CoRhO3 (R3c) | r2SCAN+U | theoretical Eg 0.0 eV
K2Sr14Ge3Te9 (P2), (1 0 -1) surface plane | r2SCAN+rVV10 | IP 3.3 eV
ordered In0.5Al0.5F3 (Fm-3m), (3 1 1) surface plane | r2SCAN | surface formation energy 0.9 J/m²
Ir3Ga (P63/mmc), (10-10) surface plane, slab: large | BEEF-vdW, on RPBE's structures | energy of adsorption Ead of oxygen at the BEEF-vdW level 0.56 eV
BaCe2Ir5 (R-3m) | r2SCAN (remark: the magnetic order is undecided) | net spin moment 0.1 μB/atom
Ni4GaN (Cmmm) | r2SCAN (remark: the magnetic order is undecided) | net spin moment 0.0 μB/atom
Mo2TcGe3Si3 (P212121) | r2SCAN | compression modulus 189 GPa
NiAuBe (P4mm) | r2SCAN+rVV10 | enthalpy of formation -0.2 eV/atom
ordered In0.5Al0.5Te (I4/mcm) | HSE06 | net spin moment 0.0 μB/atom
MgCr2O4 (Fd-3m) | r2SCAN | cell volume per atom 10 Å³ per atom; vs experiment: volume 10.33 Å³/atom (diffraction)
FeCoAs4 (P2/m) | r2SCAN (remark: the magnetic order is undecided) | highest magnetic moment on any atom 0.81 μ_B | saturation magnetization 0.00 T | spin polarization ratio at the Fermi energy (absolute value) 17 % | min(E_non-FM) − EFM -4 meV per magnetic atom
Cu2Ti5O12 (P21/c) | r2SCAN+U+rVV10 | shear modulus of elasticity 91 GPa | elastic modulus 238 GPa
CsScHf3N5 (C2/m) | r2SCAN+rVV10 | net spin moment 0.0 μB/atom
LiMn2(PO4)2·2H2O (P1), neutral vacancy on the O sublattice, O-rich growth conditions | r2SCAN+U | formation energy E_f 3.0 eV
Mg3Ni3Al2 (R-3m) | r2SCAN | compression modulus 104 GPa
Ti4Co7Si4 (P-43m) | r2SCAN | cell volume per atom 12 Å³ per atom